First-principles data

| Compound | Space group | System | Method | Remark | Result | measured |
|---|---|---|---|---|---|---|
| hexagonal LiO | - | -0.5% uniaxial strain parallel to [11-20] | GGA-PBE | - | electron effective mass m* 0.91 m0 | - |
| cubic ordered HgSe0.25Te0.75 | P-43m, No. 215 | -1.2% uniaxial strain parallel to [111] | Stillinger-Weber (force field) | - | elastic strain energy 0.713 meV/atom; uniaxial stress (tension positive) -0.598 GPa | - |
| orthorhombic HgCd2BeSe4 | Pmm2, No. 25 | - | GGA-PBEsol | - | calculated density 6.212 g/cc; average distance from each atom to its closest neighbor 2.438 Å; a-axis lattice constant 4.099 Å; unit-cell edge length b 8.260 Å; unit-cell parameter c 5.924 Å; average first-shell bond length around the Se site 2.491 Å | - |
| cubic perovskite SnPbO3 | - | - | GW (G0W0@PBE) | - | calculated minimum direct band gap 3.917 eV | SnPbO3 (Fd-3m): band gap 2.8 eV (powder, UV-vis diffuse reflectance) |
| orthorhombic SnSe2 | Ibam, No. 72 | - | HSE06@PBE | - | calculated VBM–CBM gap 2.15 eV | SnSe2 (P-3m1): band gap 1.0 eV (n-type) |
| A15 Nb3Si | Pm-3n, No. 223 | - | GGA-PBEsol | - | Poisson's ratio from the Hill-averaged bulk and shear moduli 0.298; longitudinal acoustic velocity (polycrystalline average) 6.354 km s⁻¹; transverse wave speed cT in a polycrystalline solid 3.405 km s⁻¹; Debye temperature (elastic) 447.4 K | Debye temperature 310 K (A15) |
| CuAu-ordered Ga0.5Al0.5As | P-4m2, No. 115 | - | MACE-MPA-0 (machine-learned potential) | - | mean atomic volume 23.6 Å³/atom | - |
| rhombohedral LaN3O6 | R3m, No. 160 | -3.6% (0001) biaxial strain, out-of-plane dimension fixed | B3LYP | - | calculated minimum direct band gap 4.525 eV | - |
| orthorhombic Co2Na3O4 | Cmcm, No. 63 | - | r²SCAN | - | maximum spin magnetic moment on a single atom 1.490 μB | - |
| tetragonal Pd3Ag3Au2 | P4mm, No. 99 | - | GGA-PBEsol | doubtful | average DOS within approximately ±0.2 eV of the Fermi level 0.395 states/eV per atom | - |
| MgSnO2 | P4mm | on the lattice of CdSnO2 | PBEsol+D3 | - | electron effective mass m* 0.52 m0 | - |
| tetragonal NiCo2Ir | P4/mmm, No. 123 | external pressure of 4 GPa | GGA-PBEsol | - | net magnetization 1.05 μ_B/atom | - |
| monoclinic ordered Sn0.75Ge0.25 | C2/m, No. 12 | - | GGA-PBE | - | mean atomic volume 26.2 Å³/atom | - |
| willemite-II Si3N4 | - | +2% uniaxial strain parallel to [111] | PET-OMAD-S (machine-learned potential) | - | mean atomic volume 9.7 Å³/atom | unstrained Si3N4 (P63/m): volume 10.39 Å³/atom (150 K, diffraction) |
| MoSTe | - | atomically thin sheet, biaxial in-plane strain ε = +1.5% | GGA-PBEsol | doubtful | valence band maximum below the vacuum level 4.46 eV | - |
| orthorhombic Zn2CdMgS4 | Amm2, No. 38 | +3.6% (010) biaxial strain, out-of-plane dimension fixed | TPSS | - | calculated VBM–CBM gap 1.82 eV | - |
| orthorhombic In2AuCuAg4 | Pmm2, No. 25 | lattice parameters set to Ag4CuNiIn2 values | r²SCAN | - | average DOS within approximately ±0.2 eV of the Fermi level 0.285 states/eV per atom | - |
| Zr3Ge3N8 | R3 | - | GGA-PBE | doubtful | static relative permittivity 22.8 | - |
| trigonal ordered GaTe0.5Se0.5 | P3m1, No. 156 | - | PBEsol+D3 | - | minimum optical phonon frequency ω_min at the Γ point (imaginary modes negative) 20.64 cm⁻¹ | - |
| hexagonal GaBa6N5 | P6_3/mcm, No. 193 | - | r2SCAN+D3(BJ) | - | B0 58 GPa | - |
| tetragonal In3PAs2 | I-4m2, No. 119 | - | LAK | - | electron effective mass m* 0.04 m0 | - |
| monoclinic InAlSc2Y2N6 | P2/m, No. 10 | - | r²SCAN | - | d_min(N–first shell) 2.171 Å; longest N–neighbour distance in the first coordination sphere 2.425 Å | - |
| hexagonal AlAg | P-6m2, No. 187 | +1.6% (0001) biaxial strain, out-of-plane dimension fixed | DFT-LDA | - | average distance from each atom to its closest neighbor 2.754 Å; d_min(Ag–first shell) 2.754 Å; longest Ag–neighbour distance in the first coordination sphere 2.944 Å | - |
| hexagonal Ni3Pd6Rh3Sc4 | P-6m2, No. 187 | - | GGA-PBE | - | a-axis lattice constant 5.581 Å; unit-cell parameter c 8.997 Å | - |
| tetragonal Pd2Fe3 | I4/mmm, No. 139 | - | GGA-PBEsol | - | mean atomic volume 12.9 Å³/atom | - |
| orthorhombic ordered Ti0.5Hf0.5O2 | Cmmm, No. 65 | lattice parameters set to GeHfO4 values | HSE | - | calculated VBM–CBM gap 3.69 eV | Ti0.5Hf0.5O2 (orthorhombic, Pbcn): optical gap 3.42 eV (film, annealed, indirect allowed transition, XPS Hf:Ti 0.38:0.62, optical absorption) |
| awaruite (Ni3Fe) | - | - | AM05 | - | mean atomic volume 10.5 Å³/atom | volume 11.14 Å³/atom (diffraction) |
| rock-salt ZrC | Fm-3m | - | DFT-LDA | - | average DOS within approximately ±0.2 eV of the Fermi level 0.150 states/eV per atom | - |
| ScAlN2 | P4/mmm | at 3 GPa | GGA-PBE | - | mean atomic volume 10.1 Å³/atom | - |
| tetragonal Th2N2S | I4/mmm, No. 139 | - | GGA-PBEsol | doubtful: two programs disagree under PBEsol | signed birefringence (nε − nω) -0.198 | - |
| orthorhombic ordered Si0.5Ge0.5 | Ama2, No. 40 | - | GW (G0W0@PBE) | - | calculated VBM–CBM gap 0.87 eV | Si0.5Ge0.5 (alloy, amorphous): optical gap 1.45 eV (film, hydrogenated a-Si,Ge:H, about 50 at.% Ge, glow discharge, Tauc plot) |
| Fe2Co7Ni | P3m1 | +4.5% biaxial strain in the (0001) plane | GGA-PBE | - | net magnetization 1.74 μ_B/atom | - |